First-principles data

optB88-vdW run on nickel finished: net magnetization = 0.61 μB per atom [measured: saturation moment per atom 0.62 μB (0 K)]
PBE run on V2OsB2 (space group P4/mnc) finished: net magnetization = 0.00 μB per atom
PBE run on Co6Pd (space group C2/m), -3% biaxial strain in the (100) plane, other dimensions held finished: net magnetization = 1.43 μB per atom
revTPSS run on CaCu5-type lanthanum pentanickel finished: net magnetization = 0.25 μB per atom
PBE run on tetragonal Fe3Co2Cu7 (space group #115), at p = 8 GPa finished: net magnetization = 0.94 μB per atom
WC run on L12 Fe3Ni (space group #221) finished: net magnetization = 1.43 μB per atom
PBEsol run on trigonal Mg3MnZn2O6 (space group #156) (remark: not the ground state) finished: net magnetization = 0.41 μB per atom
PBE+D3(BJ) run on trigonal PbAl2TiO6 (space group #164) finished: net magnetization = 0.03 μB per atom
PBEsol run on HfTiMoS6, 2D sheet, in the unit cell of HfSnMoS6 finished: net magnetization = 0.22 μB per atom
r²SCAN run on trigonal Mo3ReS4Se4 (space group #156) finished: net magnetization = 0.06 μB per atom
rSCAN run on orthorhombic Mo3Fe3Ge2 (space group #47) finished: net magnetization = 0.93 μB per atom
PBEsol run on orthorhombic MnCoSi (space group Pnma) finished: net magnetization = 1.10 μB per atom
PBEsol run on L12 Fe3Pt (space group Pm-3m) finished: net magnetization = 2.11 μB per atom [measured: saturation moment per atom 2.15 μB]
LAK run on rhombohedral TlFeO3 (space group #167), FM state finished: net magnetization = 0.98 μB per atom
RPBE run on orthorhombic CuCo3 (space group #65), in the unit cell of IrCo3 finished: net magnetization = 1.34 μB per atom
LDA run on TiVO4 (space group P21/c), -2.4% uniaxial strain along [100], other dimensions held finished: net magnetization = 0.16 μB per atom
PBE run on tetragonal Lu4Co3Al16 (space group #123) finished: net magnetization = 0.00 μB per atom
PBE run on orthorhombic HfV3N4 (space group #65), in the unit cell of HfTi3N4 (remark: doubtful) finished: net magnetization = 0.20 μB per atom
r²SCAN run on tetragonal manganous oxide (space group #119) finished: net magnetization = 0.00 μB per atom
PBEsol run on spinel cadmium thiochromite (space group #227), ferromagnetic (001) sheets with alternating magnetization finished: net magnetization = 0.00 μB per atom [measured: CdCr2S4 (Fd-3m): saturation moment per atom 0.8286 μB (single crystal, 4.5 K, SQUID magnetometry at 1 T)]
PBE+U run on Gd5Al2Sb6 (space group Pbam) finished: net magnetization = 2.88 μB per atom
PBE run on B20 manganese silicide, +3% [110] uniaxial strain, lateral dimensions fixed finished: net magnetization = 0.50 μB per atom [measured: unstrained MnSi (B20, P213): saturation moment per atom 0.2 μB (spontaneous moment per Mn; helimagnetic in zero field)]
PBEsol run on orthorhombic Fe2PdPtNi4 (space group #25) finished: net magnetization = 1.17 μB per atom
r²SCAN run on LuSmIn2 (space group Fm-3m) (remark: not the ground state) finished: net magnetization = 1.48 μB per atom